Simulation summary

β-AlGaO₃, -3% isotropic strain within the (001) plane; PBE0@PBE; computed minimum vertical band gap 6.510 eV; vs measured: AlGaO3 (alloy, R-3c): band gap 6.45 eV (film, XPS energy-loss onset)
Ag₂Br₂INa (space group #156); SevenNet-0 (machine-learned potential); cell volume per atom 27.6 Å³ per atom
CMnO₂Sr (space group #47); PBEsol; ΔEf -1.05 eV per atom
InS (indium monosulfide), two-dimensional crystal, in-plane uniaxial ε = -1.5%, ⊥ shortest lattice translation; PBEsol; me* 0.24 m_0
AlGa₂In₂P₅ (space group #21); r2SCAN; density 4.086 g/cm^3; average nearest-neighbour interatomic distance 2.412 Å; lattice parameter a 5.624 Å; lattice constant b 28.33 Å; lattice constant c 5.621 Å
ClO₈Pb₂Se₂V (space group #4), external pressure of 4 GPa; LDA; me* 1.97 m_0
LiS₂Sb (space group #166); PBE+D3; me* 0.28 m_0
S₃SeSnTa, two-dimensional crystal, in-plane strain: +2%, biaxial; PBE; WF 5.44 eV
MoSe₃TeW (space group #156), uniaxial [0001] strain of -0.8%; HSE06; computed E_gap 1.04 eV
Ba₂O₆TiZr (space group #123), external pressure of 4 GPa; PBEsol; lattice parameter a 4.069 Å; lattice constant c 8.070 Å; density 6.335 g/cm^3; average nearest-neighbour interatomic distance 2.156 Å; minimum distance from Ba to its nearest neighbors 2.809 Å; maximum distance from Ba to its first-shell neighbors 2.923 Å
Ni2AsBr (space group P-4m2); PBEsol; bulk elastic modulus 82 GPa
TlNaH2O2 (space group Pm); MACE-MPA-0 (machine-learned potential) (remark: doubtful: it relaxed to a cell whose proportions differ from the given one's by over 8%; without LO-TO splitting); highest-frequency Γ mode without LO–TO splitting 3766 cm^-1
Cd₂MgTe₄Zn (space group #6), external pressure of 6 GPa; PBE0@PBE; computed E_gap 2.84 eV
TaMoS2Se2 (space group P3m1), +2.25% shear strain between [1-100] and [11-20]; LAK; density of states N(E) averaged over approximately EF ± 0.2 eV 0.395 states/eV per atom
CoNiSi4 (space group R-3m), -2.4% biaxial strain in the (0001) plane; LDA; computed E_gap 0.00 eV
Cd₄S₂SeTe (space group #38); PBEsol; cell volume per atom 27.8 Å³ per atom